DFT results

CsCl-type RuV (biaxially strained by -2% in the (111) plane) was studied in rSCAN, where its mean atomic volume equals 13.1 Å3/atom. Experimentally, unstrained RuV (Pm-3m) has a volume of 13.50 Å³/atom (diffraction).
BSF (No. 11) was studied in DFT (LDA), where its mean atomic volume equals 14.0 Å3/atom.
Within r2SCAN+rVV10, PtSnTe3S (P3m1) (+1% uniaxial strain along [11-20]) is found to have a mean atomic volume of 26.3 Å3/atom.
Within DFT-PBEsol, Cs2YbCl4 (I4/mmm) (at 3 GPa) is found to have a mean atomic volume of 30.8 Å3/atom.
Within DFT-HSE06, Ag$_2$B (No. 194) is found to have a mean atomic volume of 14.3 Å3/atom.
YHTe$_2$ (No. 11) was studied in r2SCAN+D3(BJ), where its mean atomic volume equals 29.5 Å3/atom.
Ti4Cr (I4/m) (-1.5% biaxial strain in the (001) plane) was studied in BLYP, where its mean atomic volume equals 16.2 Å3/atom.
RbHS (No. 87) was studied in r2SCAN-L, where its mean atomic volume equals 22.3 Å3/atom.
Ni$_3$Zr$_5$ (No. 123) was studied in vdW-DF3-opt2, where its mean atomic volume equals 17.7 Å3/atom.
Ni4Zn3Al (I4/mmm) was studied in DFT-r2SCAN, where its mean atomic volume equals 11.6 Å3/atom.
Ru2CuAg (Pmmm) was studied in PET-OMAD-S (machine-learned potential), where its mean atomic volume equals 13.9 Å3/atom.
ScZrLa$_2$Ge$_2$ (No. 71) (under 4 GPa) was studied in DFT-HSE06, where its mean atomic volume equals 24.5 Å3/atom.
Within PET-OMat-S (machine-learned potential), Al$_3$As$_2$Sb (No. 119) (biaxially strained by -4.5% in the (001) plane) is found to have a mean atomic volume of 24.4 Å3/atom.
SiSn (P-6m2) (+1% biaxial strain in the (0001) plane) was studied in DFT-r2SCAN, where its mean atomic volume equals 27.6 Å3/atom.
Within PET-OMat-S (machine-learned potential), Ga$_3$Ba$_2$Si (No. 191) is found to have a mean atomic volume of 28.4 Å3/atom.
Within DFT-HSE06, tetragonal NbSrO$_3$ is found to have a mean atomic volume of 13.0 Å3/atom. In the lab, NbSrO3 (Pnma) shows a volume of 13.07 Å³/atom (diffraction).
MgSr (No. 51) was studied in HSEsol, where its mean atomic volume equals 36.2 Å3/atom.
InTa$_3$ (No. 223) was studied in DFT-PBEsol, where its mean atomic volume equals 18.2 Å3/atom.
RhPt5 (C2/m) was studied in DFT-r2SCAN, where its mean atomic volume equals 15.0 Å3/atom.
Cs2CaI4 (I4/mmm) (+0.8% biaxial strain in the (001) plane) was studied in DFT-PBEsol, where its mean atomic volume equals 49.8 Å3/atom.
SrRu2S4O2 (C2) (-2% biaxial strain in the (001) plane) was studied in MACE-MPA-0 (machine-learned potential) (remark: doubtful: it relaxed to a cell whose proportions differ from the given one's by over 8%), where its mean atomic volume equals 19.0 Å3/atom.
Within PET-MAD-S 1.6 (machine-learned potential), InGa3P4 (R3m) is found to have a mean atomic volume of 21.6 Å3/atom.
YFBr$_2$ (No. 71) was studied in HSE06+D3(BJ), where its mean atomic volume equals 27.6 Å3/atom.
Within HSE06+D3(BJ), CuGaSe2 (Pm) (at 0.5 GPa) (remark: doubtful) is found to have a mean atomic volume of 19.7 Å3/atom. In the lab, CuGaSe2 (I-42d) at ambient pressure shows a volume of 21.76 Å³/atom (293 K, diffraction).